First-principles data

Zn2In2O5 (No. 160); MACE-MPA-0 (machine-learned potential); average volume per atom 13.5 Å³/atom
1T-niobium(IV) telluride, -1% uniaxial deformation along [1-100]; HSE06+D3(BJ); average volume per atom 23.9 Å³/atom; vs observed: unstrained NbTe2 (C2/m): volume = 26.20 Å³/atom (diffraction)
table salt (NaCl), +1.6% isotropic strain within the (110) plane; rSCAN; computed E_g (direct) 5.878 eV; vs observed: unstrained NaCl (Fm-3m): band gap = 8.75 eV
TaMo2N (Cmmm); DFT (PBEsol) (remark: without LO-TO splitting); maximum zone-center phonon frequency (no LO-TO splitting) 634 1/cm
Ga4Al2P3As3 (P-4m2); GFN1-xTB (tight binding) (remark: without LO-TO splitting); maximum zone-center phonon frequency (no LO-TO splitting) 387 1/cm
BiY3Se6 (Pm); rVV10; lowest zone-centre optic mode frequency (negative when imaginary) 44.40 1/cm
ScAlB4 (No. 47); DFT (r2SCAN); longitudinal sound velocity v_l (polycrystalline) 10.75 km s⁻¹; speed of sound (shear waves, polycrystal) 6.578 km s⁻¹; elastic Debye temperature θ_D 1032 K
niobium sesquioxide (Nb2O3) (No. 15); DFT-LDA; density of states N(E) averaged over approximately E_F ± 0.2 eV 0.303 states/eV per atom
Zr2Ta2SiGe (No. 74), biaxially strained by +2% in the (001) plane, cell otherwise fixed; DFT (PBEsol); computed bandgap energy 0.00 eV
Cs4BeAs2 (No. 166); DFT (PBEsol); formation energy per atom -0.41 eV/atom
HgAlSBr (Cm), on the lattice of HgAlSeBr; DD-r2SCANH; computed bandgap energy 2.89 eV
ZrZnIn (P63/mmc); HISS; density of states N(E) averaged over approximately E_F ± 0.2 eV 0.728 states/eV per atom